Calculated properties

Q: What does EAM (force field) give for PdAu (P-3m1, no. 164) (superlattice, 3/3 stacking)?
A: The volume is 16.1 Å³/atom.

Task: estimate the PET-OMAD-S (machine-learned potential) result for beta-Ti3Au (Pm-3n).
Answer: volume 16.0 Å³/atom
Experimentally, it has a volume of 16.54 Å³/atom (diffraction).

Q: What does DFT-r2SCAN give for HfZrTiN (Cm) (1 + 1 superlattice)?
A: The volume is 16.4 Å³/atom.

Task: estimate the MACE-MPA-0 (machine-learned potential) result for In2SeS (P4/nmm, no. 129) (superlattice, 2/2 stacking).
Answer: volume 24.6 Å³/atom

Task: estimate the DFT-r2SCAN result for InSnCu2 (P-6m2, no. 187) (superlattice, 3/3 stacking).
Answer: volume 18.5 Å³/atom

Q: What does DFT-PBEsol give for BaCoRhAsP (C222) (2 + 2 superlattice)?
A: The volume is 19.1 Å³/atom.

Task: estimate the PET-MAD-S 1.6 (machine-learned potential) result for WC-type ZrTe.
Answer: volume 24.4 Å³/atom
Measurements on ZrTe (P-6m2) find a volume of 23.68 Å³/atom (diffraction).

Task: estimate the TM result for LaAg2Al2 (I4/mmm, no. 139).
Answer: volume 21.0 Å³/atom

Q: What does DFT-PBEsol give for Mg2Au4AlGa (P-3m1, no. 164) (superlattice, 1/1 stacking)?
A: The volume is 17.9 Å³/atom.

Task: estimate the SevenNet-0 (machine-learned potential) result for VMo2 (P-3m1, no. 164).
Answer: volume 15.1 Å³/atom

Task: estimate the SevenNet-0 (machine-learned potential) result for 3R-CuInO2.
Answer: volume 14.2 Å³/atom
When CuInO2 (R-3m) is measured, the volume is 13.60 Å³/atom (diffraction).

Q: What does DFT-HSE06 give for MgHfNbC (P2/c) (2 + 2 superlattice)?
A: The volume is 17.0 Å³/atom.

Q: What does DFT-r2SCAN give for CrCoCuIn (P4/nmm, no. 129) (superlattice, 1/1 stacking) (remark: doubtful: it relaxed to a cell whose proportions differ from the given one's by over 8%)?
A: The volume is 14.2 Å³/atom.

Task: estimate the DFT-r2SCAN result for YPdAsP (P4/nmm, no. 129).
Answer: volume 18.8 Å³/atom

Q: What does DFT-r2SCAN give for SiGeO4 (P222_1, no. 17) (superlattice, 2/2 stacking)?
A: The volume is 15.3 Å³/atom.

Task: estimate the N12 result for NbAsP (Cm, no. 8).
Answer: volume 16.1 Å³/atom

Q: What does DFT-HSE06 give for Cu2AlGaS4 (I-4, no. 82) (superlattice, 1/1 stacking)?
A: The volume is 18.8 Å³/atom.

Q: What does WC give for RhAl2 (Fm-3m, no. 225)?
A: The volume is 16.6 Å³/atom.

Task: estimate the PET-OMat-S (machine-learned potential) result for WFe3 (Cmcm).
Answer: volume 12.5 Å³/atom

Task: estimate the rev-vdW-DF2 result for AgAuO2 (P2_1/m, no. 11) (superlattice, 2/2 stacking).
Answer: volume 14.5 Å³/atom

Q: What does DFT-HSE06 give for AlNbO4 (Fd-3m, no. 227)?
A: The volume is 12.1 Å³/atom.

Q: What does DFT-HSE06 give for NiAs-type MgTe (P63/mmc)?
A: The volume is 26.1 Å³/atom.
In experiments on MgTe (P63mc), the volume is 33.00 Å³/atom (diffraction).

Task: estimate the DFT (LDA) result for Cu3Li (Pm-3m, no. 221).
Answer: volume 10.7 Å³/atom

Task: estimate the rigid-ion Morse (force field) result for rock-salt ZnO.
Answer: volume 9.1 Å³/atom
Experimentally, ZnO (P63mc) has a volume of 11.90 Å³/atom (298 K, diffraction).